Computed values

[r2SCAN] orthorhombic GeSi3Ti2 (space group C222_1, No. 20): ρ (I ∥ a) at room temperature = 12 μΩ cm, b-axis resistivity at room temperature = 13 μΩ cm, ρ (I ∥ c) at room temperature = 13 μΩ cm
[r2SCAN] BaCuAl6 (space group P4/mmm): ρ (I ∥ a) at room temperature = 14 μΩ cm, ρ (I ∥ c) at room temperature = 37 μΩ cm
[r2SCAN] tetragonal Mg2RuY2 (space group I4/mmm, No. 139): ρ (I ∥ a) at room temperature = 14 μΩ cm, ρ (I ∥ c) at room temperature = 9.4 μΩ cm
[PBEsol] hexagonal Ge3Mn5 (space group P6_3/mcm, No. 193): ρ (I ∥ a) at room temperature = 110 μΩ cm, ρ (I ∥ c) at room temperature = 78 μΩ cm; vs lab value: resistivity 245 μΩ cm (single crystal, 320 K, PPMS resistivity)
[r2SCAN] orthorhombic RhScSi2 (space group Pnma, No. 62): ρ (I ∥ a) at room temperature = 47 μΩ cm, b-axis resistivity at room temperature = 22 μΩ cm, ρ (I ∥ c) at room temperature = 140 μΩ cm
[PBEsol + SOC] orthorhombic CoSbTe (space group Pmn2_1, No. 31): ρ (I ∥ a) at room temperature = 21 μΩ cm, b-axis resistivity at room temperature = 31 μΩ cm, ρ (I ∥ c) at room temperature = 24 μΩ cm
[PBEsol] tetragonal IrNi8 (space group I4/mmm, No. 139): ρ (I ∥ a) at room temperature = 5.8 μΩ cm, ρ (I ∥ c) at room temperature = 5.5 μΩ cm
[r2SCAN] hexagonal GaPtZr (space group P-62c, No. 190): ρ (I ∥ a) at room temperature = 490 μΩ cm, ρ (I ∥ c) at room temperature = 78 μΩ cm
[PBEsol] tetragonal Ge2MnPd7 (space group I4/mmm, No. 139): ρ (I ∥ a) at room temperature = 12 μΩ cm, ρ (I ∥ c) at room temperature = 28 μΩ cm
[PBEsol + SOC] moncheite (platinum ditelluride): ρ (I ∥ a) at room temperature = 20 μΩ cm, ρ (I ∥ c) at room temperature = 24 μΩ cm
[r2SCAN] hexagonal InMgY (space group P-62m, No. 189): ρ (I ∥ a) at room temperature = 60 μΩ cm, ρ (I ∥ c) at room temperature = 20 μΩ cm
[r2SCAN] WC-type molybdenum monocarbide: ρ (I ∥ a) at room temperature = 7.8 μΩ cm, ρ (I ∥ c) at room temperature = 10 μΩ cm; vs lab value: MoC (hexagonal): resistivity 50 μΩ cm
[PBEsol] hexagonal Ge6Mn6Y (space group P6/mmm, No. 191): ρ (I ∥ a) at room temperature = 61 μΩ cm, ρ (I ∥ c) at room temperature = 100 μΩ cm
[PBEsol + SOC] Ca2Pt3Si (space group R-3m): ρ (I ∥ a) at room temperature = 39 μΩ cm, ρ (I ∥ c) at room temperature = 17 μΩ cm
[r2SCAN] hexagonal GaSnSr (space group P6_3/mmc, No. 194): ρ (I ∥ a) at room temperature = 96 μΩ cm, ρ (I ∥ c) at room temperature = 47 μΩ cm
[r2SCAN] tetragonal MnPtTi2 (space group P4/mmm, No. 123): ρ (I ∥ a) at room temperature = 22 μΩ cm, ρ (I ∥ c) at room temperature = 38 μΩ cm